Within DFT-r2SCAN, NiCoSe2O6 in P2_1/c is found to have a site magnetic moment (max.) of 2.55 Bohr magnetons, a J_s of 0.00 T and an energetic preference for ferromagnetism over the lowest-lying alternative ordering of -24 meV per magnetic atom. AlHoS3 in R32 was studied in r2SCAN+rVV10, where its volumetric mass density equals 4.59 g/cc and its signed distance to the hull of all other phases (positive above) equals 136 meV per atom. Within r2SCAN+D4, ThCdBr6 in R3 is found to have a ΔH_f of -1.6 eV atom⁻¹. BiLaLi2I6 in P2_1/m was studied in DFT-r2SCAN, where its ΔH_f equals -1.3 eV atom⁻¹. CuCo6Fe in R-3m was studied in DFT-r2SCAN, where its calculated band-gap energy equals 0.0 eV. Within DFT-PBE, Co6Nb4Ti3 in R-3m is found to have a ΔH_f of -0.3 eV atom⁻¹. MnSr4O5 in Pmmm was studied in DFT-r2SCAN, where its site magnetic moment (max.) equals 2.65 Bohr magnetons, its J_s equals 0.00 T, its modulus of the electron spin polarization P(E_F) equals 0.0 % and its energetic preference for ferromagnetism over the lowest-lying alternative ordering equals -11 meV per magnetic atom. Within DFT-r2SCAN, SnCdAu in F-43m is found to have a ΔH_f of -0.2 eV atom⁻¹. Within DFT-r2SCAN, KInF4 (potassium tetrafluoroindate) in Cmc2_1 is found to have a mean atomic volume of 17 Å³/atom. SnBaS3 in Pnma was studied in HSEsol, where its mean atomic volume equals 24 Å³/atom. ScZnRbF6 in Pmma was studied in DFT-r2SCAN, where its bulk elastic modulus equals 87 GPa. Within DFT-PBE, V2CrN3 in P-62m is found to have a volumetric mass density of 6.45 g/cc, a signed distance to the hull of all other phases (positive above) of 3 meV per atom, an E_coh of 6.07 eV atom⁻¹ and a DOS at the Fermi level of 0.55 per eV per atom. Within r2SCAN+rVV10, NbCuCs2Se4 in Fddd is found to have a mean atomic volume of 33 Å³/atom. When NbCuCs2Se4 (Fddd) is measured, the volume is 33.39 Å³/atom (293 K, diffraction). VPdKF6 in R3 was studied in r2SCAN+U, where its mean atomic volume equals 15 Å³/atom. Mg2CrAsSe in P4/nmm was studied in r2SCAN+rVV10, where its ΔH_f equals -0.8 eV atom⁻¹. Within DFT-r2SCAN, SrPbLu2O6 in R3 is found to have a magnetization M of 0.0 μB per atom. Within DFT-PBE, Zn3TeO6 (trizinc tellurate) in R-3 is found to have a mean atomic volume of 12 Å³/atom. As measured, Zn3TeO6 (C2/c) has a volume of 11.32 Å³/atom (293 K, diffraction). Within DFT-r2SCAN, CrWP2 in P6_3/mmc is found to have a bulk elastic modulus of 141 GPa. Within r2SCAN+rVV10, Cs2CeCl6 in P-3m1 is found to have a ΔH_f of -2.4 eV atom⁻¹. As measured, Cs2CeCl6 (phase not stated) has a formation enthalpy of -2.2733 eV/atom (298 K). Within DFT-r2SCAN, IrAgKF7 in C2/c is found to have an energy of the FM state above the lowest magnetic order (collinear or noncollinear) of 19 meV per magnetic atom. Within DFT-r2SCAN, FeYC in P4_2/mmc is found to have a magnetization M of 0.0 μB per atom. 1201-type CoSr2TlO5 in P4/mmm was studied in DFT-r2SCAN, where its mean atomic volume equals 13 Å³/atom. Within DFT-PBE, La2CdIrO6 in P21/c is found to have a site magnetic moment (max.) of 0.44 Bohr magnetons, a J_s of 0.08 T, a modulus of the electron spin polarization P(E_F) of 96 % and an energetic preference for ferromagnetism over the lowest-lying alternative ordering of 15 meV per magnetic atom. Within r2SCAN+rVV10, CuNa3F4 in R3m is found to have a calculated min. direct gap of 1.33 eV. Within DFT-PBE, SrLiN3 in C2/m is found to have a mean atomic volume of 13 Å³/atom. Within r2SCAN+U, Fe4Li5O9 in P1 is found to have a calculated band-gap energy of 0.4 eV. Within r2SCAN+rVV10, TlCr3O8 in C2/m is found to have a magnetization M of 0.0 μB per atom. Within HSE06+D3, PtPdCuTlO4 in C2/m is found to have a magnetization M of 0.0 μB per atom. Within r2SCAN+rVV10, Ca(O2)2 (calcium superoxide) in C2/m (remark: the magnetic order is undecided) is found to have a site magnetic moment (max.) of 0.34 Bohr magnetons, a J_s of 0.37 T, a modulus of the electron spin polarization P(E_F) of 100 % and an energetic preference for ferromagnetism over the lowest-lying alternative ordering of 0.0 meV per magnetic atom. V2O5 (vanadia) in C2/m was studied in r2SCAN+rVV10, where its calculated ΔE (lowest direct gap − fundamental gap, free-standing 1L) equals 0.33 eV, its depth of the highest occupied state below the vacuum level in an isolated layer equals 9.59 eV, its vacuum level difference across the freestanding monolayer equals 0.00 eV, its calculated ΔE_g (free-standing 1L − bulk) equals 0.10 eV and its net magnetic moment per unit area of a freestanding monolayer equals 0 μB per nm². LiCaYF6 in P-3 was studied in DFT-r2SCAN, where its mean atomic volume equals 11 Å³/atom. Within DFT-r2SCAN, Cd2HgI6 in I-42m is found to have a magnetization M of 0.0 μB per atom.